Calculated properties

LaAsS (Pnma) was studied in r²SCAN+rVV10, where its formation energy equals -1.93 eV/atom.

Mg$_{3}$Fe$_{2}$Ga$_{4}$Te$_{12}$ (I$\bar{4}$2m) was studied in r²SCAN+rVV10, where its volume equals 31.2 Å³/atom.

Within r²SCAN+U, spinel iron orthogermanate is found to have a volume of 10.7 Å³/atom. As measured, it has a volume of 10.63 Å³/atom (diffraction).

SbS$_{2}$ (C2/m) (no spin) was studied in r²SCAN+rVV10, where its density equals 4.00 g/cm³ and its cohesive energy equals 3.14 eV/atom.

BaTa$_{2}$Se$_{2}$S$_{2}$ (Pmm2) was studied in r²SCAN+rVV10, where its bulk modulus equals 78 GPa.

Within r2SCAN, Hf3Fe3Ga2Ge (P-62m) is found to have a volume of 15.8 Å³/atom.

Within PBEsol, SiB10P10 (I41md) is found to have a calculated least direct gap of 0.66 eV.

RuSi$_{2}$ (P4/mmm) was studied in the learned potential PET-MAD, at its own relaxed structure and not DFT's, where its volume in a learned potential, at its own relaxed structure equals 14.18 Å³ per atom, its formation energy in a learned potential, at its own relaxed structures equals -0.390 eV per atom and its energy above rivals in a learned potential, at its own relaxed structures equals 161 meV per atom. In the lab, RuSi2 (phase not stated) shows a formation enthalpy of -16 kcal/mol (298 K).

Sr$_{2}$MoOS$_{3}$ (P1) was studied in r2SCAN, where its formation energy equals -1.98 eV/atom.

Within r²SCAN+rVV10, AuTiS$_{2}$ (R$\bar{3}$m) is found to have a calculated band gap of 0.00 eV.

Within r²SCAN+rVV10, CdSn$_{3}$As$_{2}$ (P3m1) is found to have a bulk modulus of 49 GPa.

Within PBEsol+DMFT at 600 K with a fixed double counting, NbVFeAl5 (I4mm) (double counting: fixed, bands: pbesol, kelvin: 600) is found to have a magnetic ions' share of the states at the poorer edge of the gap by DMFT, taken as 0 if there is no gap or a wide band sets it of 0.00 %.

V$_{5}$GaSb$_{2}$ (I4/mcm) was studied in r2SCAN, where its density equals 7.23 g/cm³, its energy above competing phases equals 18 meV/atom and its cohesive energy equals 4.18 eV/atom.

Within r²SCAN+rVV10, CuAuO(SeO$_{3}$) (P2$_{1}$/c) (remark: the magnetic order is undecided) is found to have a largest atomic moment of 0.65 μB, a magnetisation of 0.00 T and a lead of parallel spins over the best other order of -8 meV per magnetic atom.

Within r²SCAN+rVV10, Cu$_{4}$SnTe$_{4}$ (P2/m) is found to have a volume of 24.5 Å³/atom.

thorium nitride iodide (P4/nmm) was studied in G0W0 with the Bethe-Salpeter equation (from r²SCAN) (remark: estimated for the indirect exciton, with the direct one at 4.14 eV), where its calculated optical gap by G0W0 and the Bethe-Salpeter equation equals 3.99 eV.

TcAs$_{4}$ (100) (P$\bar{1}$) was studied in r2SCAN (remark: may be polar), where its surface energy equals 0.91 J/m2.

Mo$_{3}$O$_{5}$ (C2/c) was studied in r²SCAN+U, where its volume equals 12.2 Å³/atom.

Within r²SCAN+U, SrZnNiO$_{3}$ (Pmmn) is found to have a density of 5.94 g/cm³.

Within HSE06, half-Heusler ZrNiSi is found to have a calculated least direct gap of 1.37 eV.

Sc$_{2}$TiSi (P4$_{2}$/n) was studied in r2SCAN, where its largest atomic moment equals 1.06 μB and its lead of parallel spins over the best other order equals -40 meV per magnetic atom.

lanthanum oxyselenide (P$\bar{3}$m1) was studied in r²SCAN+rVV10, where its net magnetic moment equals 0.00 μB/atom.

Within r²SCAN+rVV10, MgBe$_{8}$C$_{3}$N$_{2}$ (P$\bar{3}$m1) is found to have a formation energy of -0.63 eV/atom.

Y5C (P-3m1) was studied in r2SCAN, where its formation energy equals -0.21 eV/atom.